Calculated properties

Within DFT (r2SCAN), NaTm(SO4)2 in P21/m (remark: 4f levels left out) is found to have a calculated band gap of 6.59 eV.
Within DFT (r2SCAN), WRe3OsAl5 in P4mm is found to have a volume of 14.2 Å³ per atom.
CePd4In3 in P4/mmm was studied in DFT-PBE, where its bulk modulus equals 97 GPa.
ScTiCu4 in F-43m was studied in DFT (r2SCAN), where its density equals 6.76 g/cm³, its cohesive energy equals 4.14 eV/atom and its states at Fermi level equals 1.00 per eV per atom.
Y3GaC in Pm-3m was studied in DFT (r2SCAN), where its volume equals 22.9 Å³ per atom.
Within optB86b-vdW, RuTe2 in Pa-3 is found to have a volume of 22.2 Å³ per atom. Experimentally, it has a volume of 21.75 Å³/atom (diffraction).
Within DFT (r2SCAN), Zr2Pt3Zn in R-3m is found to have a volume of 17.1 Å³ per atom.
Y2Co3Ni in C2/c was studied in DFT (r2SCAN), where its net moment equals 0.53 μB per atom.
BaHgSn in P63/mmc was studied in DFT-PBE, where its calculated band gap equals 0.00 eV.
Li4FeF7 in F-43m was studied in r²SCAN+U, where its energy of formation equals -2.98 eV per atom.
Within DFT-PBE, LuSF in P4/nmm is found to have a bulk modulus of 110 GPa.
Within DFT (r2SCAN), Gd6FeTe2 in P-62m is found to have a shear modulus of 24 GPa and a Young's modulus of 63 GPa.